DFT results

Within r²SCAN, IrPt3Zn4 (I4/mmm) is found to have a K0 of 206 GPa.

Al3Cr2V3O12 (R3) was studied in r2SCAN+U, where its K0 equals 238 GPa.

B20 NiSi was studied in GGA-PBE, where its K0 equals 180 GPa. When it is measured, the bulk modulus is 161 GPa (powder, diamond anvil cell XRD at room temperature).

Within r²SCAN, K2Li4Te3 (P4/nmm) is found to have a K0 of 23 GPa.

GdZr2Ir3Sb3 (Imm2) was studied in r²SCAN, where its K0 equals 141 GPa.

NaCl-type GdBi was studied in r²SCAN, where its K0 equals 56 GPa.

Within r²SCAN, ThCH (C2/m) is found to have a K0 of 104 GPa.

hexagonal LaBr3 was studied in r²SCAN, where its K0 equals 30 GPa.